When alpha-GeSe [Pnma] is calculated with HSE06@PBE, the calculated E_gap is 1.11 eV. In experiments on it, the band gap is 1.0 eV (single crystal, optical absorption). When Cs2CdF4 [I4/mmm] is calculated with DFT-HSE06, the calculated E_gap is 6.01 eV. We ran PBE+D3(BJ) on Al2GaB3N3P3 [P-62m] and found that its calculated E_gap is 0.19 eV. We ran DFT-HSE06 on α-cristobalite silicon dioxide (100) (10.1 Å film) and found that its calculated E_gap is 3.92 eV. In the lab, bulk SiO2 (amorphous, fused silica) shows a band gap of 8.7 eV. When zinc-blende HgSe [F-43m] is calculated with r²SCAN+D3(BJ), the calculated E_gap is 0.00 eV. As measured, it has a band gap of 0.0 eV (zero-gap material). We ran PBE0@PBE on a sheet of Hf2ZrSe6 [C2/m] (1 layer) and found that its calculated E_gap is 1.94 eV. We ran HSEsol on ordered AlP0.5As0.5 (100) [#31] (7.9 Å film) and found that its calculated E_gap is 1.87 eV. When the (110) surface of ZnTe [F-43m] (4.3 Å film) is calculated with DFT-PBEsol, the calculated E_gap is 2.30 eV. In the lab, bulk ZnTe (zincblende, F-43m) shows a band gap of 2.3 eV. When chalcopyrite silver thiogallate (110) (8.0 Å film) is calculated with HSE06@PBE, the calculated E_gap is 2.87 eV. In experiments on bulk AgGaS2 (I-42d), the band gap is 2.7 eV (300 K, thermal gap). We ran DFT-PBE on Zn4Sn2SiGeN8 [#1] and found that its calculated E_gap is 1.13 eV. When CSi2 [#70] is calculated with DFT-PBEsol, the calculated E_gap is 0.00 eV. When RuCoAl2 (100) [#4] (9.3 Å film) is calculated with DFT (LDA), the calculated E_gap is 0.00 eV. We ran rev-vdW-DF2 on ZrHfBr5Cl [#8] and found that its calculated E_gap is 0.00 eV. We ran PW91 on ScAlBr6 [#148] and found that its calculated E_gap is 2.06 eV. When a sheet of HfZrSeSO4 is calculated with DFT-PBE, the calculated E_gap is 0.81 eV. We ran r²SCAN+rVV10 on YInN2 (001) [#141] (9.4 Å film) (remark: doubtful: the gap is so narrow that the bands may be crossed or inverted) and found that its calculated E_gap is 0.12 eV. When MoRu3 [#194] is calculated with DFT (LDA), the calculated E_gap is 0.00 eV. When beta-silicon nitride (0001) [#176] (7.3 Å film) is calculated with HSE03, the calculated E_gap is 2.98 eV. When bulk Si3N4 (amorphous) is measured, the band gap is 5.0 eV (298 K). We ran HSE06@PBE on Ca3SSe2 [#187] and found that its calculated E_gap is 3.31 eV. When SrAgSeF (100) [#129] (10.5 Å film) is calculated with HSE06@PBE, the calculated E_gap is 1.56 eV. When O3-NaRhO2 (11-20) [#166] (7.8 Å film) is calculated with DFT-PBEsol, the calculated E_gap is 0.00 eV. Experimentally, bulk NaRhO2 (R-3m) has a band gap of 1.8 eV (298 K, UV-vis diffuse reflectance). We ran GW (G0W0@PBE) on hexagonal diamond Si [P63/mmc] and found that its calculated E_gap is 0.93 eV. Experiment gives it a band gap of 1.2 eV (4-layer polytype, optical transmission). We ran DFT-HSE06 on ordered Hg0.5Zn0.5Se (10-10) [#186] (10.8 Å film) and found that its calculated E_gap is 1.30 eV. We ran r²SCAN+D3(BJ)-ATM on HfPtSi (001) [#62] (18.7 Å film) and found that its calculated E_gap is 0.00 eV. When t-hafnia (100) (5.4 Å film) is calculated with HSE06@PBE, the calculated E_gap is 4.23 eV. When bulk HfO2 (amorphous) is measured, the band gap is 5.7 eV (electron energy loss spectroscopy). When HfNi3 (0001) [#166] (6.3 Å film) is calculated with DFT-r2SCAN, the calculated E_gap is 0.00 eV. We ran DFT-PBEsol on a (100) thin film of In2NP (about 8 Å thick (on the ordered crystal's own axes), with Sb for the outermost P) and found that its calculated E_gap is 0.98 eV. When Cd2GeSiO6 [R3] is calculated with rSCAN, the calculated E_gap is 2.37 eV. We ran HSE03 on ordered Si0.5Ge0.5 (11-20) [#156] (7.9 Å film, hydrogen-capped) and found that its calculated E_gap is 1.71 eV. When Si0.5Ge0.5 (alloy, amorphous) is measured, the optical gap is 1.45 eV (film, hydrogenated a-Si,Ge:H, about 50 at.% Ge, glow discharge, Tauc plot). When the (110) surface of Pb5S4Te [I4/m] (20.1 Å film) is calculated with HSE06@PBE, the calculated E_gap is 1.03 eV. We ran DFT-PBE on Al3PAs2 (11-20) [#156] (7.9 Å film) and found that its calculated E_gap is 1.21 eV. We ran PBE0@PBE on the (100) surface of GaB2As3 [Imm2] (5.4 Å film) and found that its calculated E_gap is 1.22 eV.